First-principles data

vdW-DF2 run on ottemannite Sn2S3 (space group Pnma) finished: formation enthalpy = -0.46 eV/atom [lab value: formation enthalpy = -263.59 kJ/mol (298 K)]
rVV10 run on double perovskite Cs2NaFeCl6 (space group Fm-3m) finished: length of lattice vector a = 10.307 Å [lab value: a = 10.34 Å (295 K, powder X-ray diffraction)]
r2SCAN+D4 run on orthorhombic perovskite NaMnF₃ finished: formation enthalpy = -2.95 eV/atom
r2SCANh run on In6S7 (space group P21/m), on the r2SCAN structure finished: computed minimum direct energy gap = 0.89 eV [lab value: band gap = 0.64 eV (single crystal, electrical conductivity and Hall coefficient against temperature)]
r2SCAN0 run on jamesonite Pb₄FeSb₆S₁₄ finished: volume per atom = 25.1 Å^3/atom [lab value: volume = 23.81 Å³/atom (diffraction)]
HSE06+D3 run on uvarovite (Ca₃Cr₂Si₃O₁₂) finished: length of lattice vector a = 11.908 Å [lab value: a = 11.999 Å (garnet, 299 K, X-ray diffraction)]
G0W0 from r2SCAN, plus r2SCAN's shift by spin-orbit coupling run on löllingite-type RuAs₂, on the r2SCAN structure finished: computed band gap = 0.86 eV [lab value: optical gap = 0.8 eV (300 K, direct, approximate)]
rVV10 run on yellow-phase CsSnI₃ (space group Pnma) finished: volume per atom = 44.1 Å^3/atom [lab value: volume = 43.59 Å³/atom (300 K, diffraction)]
PBEsol run on BaMnF₄ (space group Cmc2₁) finished: C33 = 67.4 GPa, C44 = 19.1 GPa, C66 = 21.6 GPa
r2SCAN-L run on K2S (space group Fm-3m) finished: volume per atom = 33.2 Å^3/atom [lab value: volume = 33.65 Å³/atom (diffraction)]
revPBE+D3 run on β-BeI₂ finished: volume per atom = 30.9 Å^3/atom [lab value: volume = 33.01 Å³/atom (diffraction)]
B3LYP run on C15 ZrCr2 (space group Fd-3m) finished: rigidity modulus μ of the isotropic aggregate = 39.4 GPa, Young's modulus of a randomly oriented polycrystal = 102 GPa, ν (polycrystalline) = 0.297, C11 = 176 GPa, C12 = 44.8 GPa, C13 = 41.6 GPa